Simulation summary

CsKSn₂O₃ (No. 5); DFT-r2SCAN; calculated smallest direct gap: 1.747 eV
LiScTe₂ (No. 164); DFT-PBEsol; calculated smallest direct gap: 1.095 eV
CdMgSSe (P3m1); DFT (LDA); calculated smallest direct gap: 1.454 eV
MgCdTe₂ (No. 115), -1.2% biaxial strain in the (001) plane; GW (G0W0@r2SCAN); calculated smallest direct gap: 2.706 eV
Li₃MoO₃F₃ (No. 146), at 4.5 GPa; TASK; calculated smallest direct gap: 5.104 eV
Cd₅Hg₂S₆Se (No. 44), -1% uniaxial strain along [100]; r2SCAN-L; calculated smallest direct gap: 0.492 eV
BaSi2 (P4332), +1% uniaxial strain along [001]; GW (G0W0@r2SCAN) (remark: doubtful); calculated smallest direct gap: 0.333 eV; vs observed: BaSi2 (Pnma): smallest direct gap = 1.39 eV (film, 500 nm, 295 K, direct absorption edge from photocurrent spectrum)
NaZnSeH (No. 166); DFT-r2SCAN; calculated smallest direct gap: 2.752 eV
AlPGeS (P3m1), on the lattice of AlPSiS; HSE06+D3; calculated smallest direct gap: 2.846 eV
B4PAs2Sb (Pmm2), -0.5% biaxial strain in the (100) plane; GLLB-SC; calculated smallest direct gap: 0.878 eV
KClF (I4/mmm); DFT-r2SCAN; calculated smallest direct gap: 3.333 eV
LaLuCu₂O₂Se₂ (No. 99), on the lattice of LaLuCu2O2Te2; DFT-HSE06; calculated smallest direct gap: 1.591 eV
LiZrPtIn (No. 216), -1% biaxial strain in the (001) plane; PBEsol+SOC; calculated smallest direct gap: 1.459 eV
Sc₂PbTiO₆ (No. 146); DD-r2SCANH+SOC; calculated smallest direct gap: 4.078 eV
rhombohedral barium bismuth oxide (No. 148), +2.25% biaxial strain in the (11-20) plane; DFT-PBEsol (remark: doubtful: the gap is so narrow that the bands may be crossed or inverted); calculated smallest direct gap: 0.936 eV
Hg₂Mg₄SeTe₅ (No. 156); DFT-PBEsol (remark: doubtful: the gap is so narrow that the bands may be crossed or inverted); calculated smallest direct gap: 0.041 eV
SiS2 (P3221), at 4.5 GPa; DFT-HSE06; calculated smallest direct gap: 3.340 eV
Li₂Sr₂PAs (No. 187); DD-r2SCANH; calculated smallest direct gap: 2.317 eV
Mg₄TaNbN₆ (No. 5); HISS; calculated smallest direct gap: 2.969 eV
Ba₂Sb₂Se₅ (No. 14); DFT-HSE06; calculated smallest direct gap: 1.906 eV
Na₂AlF₅ (No. 123); WC; calculated smallest direct gap: 5.984 eV
Li₂AgSbS₄ (No. 121); DD-RSH-CAM; calculated smallest direct gap: 3.172 eV
ZrN2O6F2 (P-3m1); r2SCAN+D3(BJ); calculated smallest direct gap: 3.075 eV
Cu₂SiS₃ (No. 44), -2.25% biaxial strain in the (010) plane, other dimensions held; DFT-HSE06; calculated smallest direct gap: 1.363 eV; energy relative to the unstrained cell: 11.16 meV/atom; mean in-plane stress, positive in tension: -4.698 GPa; vs observed: unstrained Cu2SiS3 (Cc): band gap = 2.56 eV (powder)